DFT-PBE run on KSn2AsBr2 in #187 (remark: without LO-TO splitting) finished: maximum zone-center phonon frequency (no LO-TO splitting) = 155 cm^-1
DFT-PBE run on ordered CdSe0.75S0.25 in #221 (remark: doubtful) finished: D(E) averaged from about 0.4 eV below to about 0.4 eV above EF = 0.145 states/eV per atom
DFT (r2SCAN) run on PdNi4 in #12 finished: unit cell dimension a = 8.374 Å, cell length b = 2.575 Å, length of lattice vector c = 6.201 Å, density ρ = 9.819 g/cm³, mean nearest-neighbour distance = 2.452 Å, conventional unit cell angle β = 120.3 degrees
DFT-PBEsol run on CoNi2 in #164 finished: D(E) averaged from about 0.2 eV below to about 0.2 eV above EF = 1.174 states/eV per atom, mean Fermi speed = 3.118 10⁵ m/s, electron spin polarization in an energy window around EF = -73.06 %, largest atomic spin magnetic moment = 1.713 μ_B
DFT-PBEsol run on rock-salt TiN(110) in #225, 4.5 Å film finished: D(E) averaged from about 0.2 eV below to about 0.2 eV above EF = 0.559 states/eV per atom
MEAM (force field) run on Co in #225 finished: bulk modulus B0 = 195 GPa [experimental value: bulk modulus 182 GPa (300 K)]
DFT (r2SCAN) run on beta-cristobalite SiO2(110) in #122, 10.7 Å film finished: ionization potential (IP) = 8.52 eV [experimental value: SiO2 (amorphous): ionisation energy 9.4 eV]
DFT (r2SCAN) run on AlInPO5 in #1 finished: calculated band gap = 3.54 eV